compound	space group	functional	result	experimental value
platinum(IV) sulfide	P-3m1	rVV10	frequency of the lowest Γ-point optical mode (negative values denote imaginary frequencies) 273.1 cm⁻¹	-
AgAl5Se8	F-43m	GGA-PBE	a-axis length 10.79 Å; crystallographic density D_x 4.620 g/cm3; ⟨d_NN⟩ 2.508 Å	-
K2SeBr6	Fm-3m	r²SCAN	atomic volume 32.1 Å^3/atom	volume 30.91 Å³/atom (diffraction)
AgMgHBr2	P2/m	PBE+U	computed energy band gap 2.35 eV	-